Formula & Symmetry & Case & Theory & Remark & Highest zone-center phonon frequency [cm⁻¹] & measured \\
\hline
diamond-cubic Sn & - & at 6 GPa & optB88-vdW & without LO-TO splitting & 212 & Sn (alpha (diamond cubic), Fd-3m): highest zone-centre phonon 196.7 cm⁻¹ (film, 300 K, Raman mapping) \\
ordered AlAs0.75Sb0.25 & Pmm2 & -0.8% biaxial strain in the (100) plane & GFN1-xTB (tight binding) & without LO-TO splitting & 365 & - \\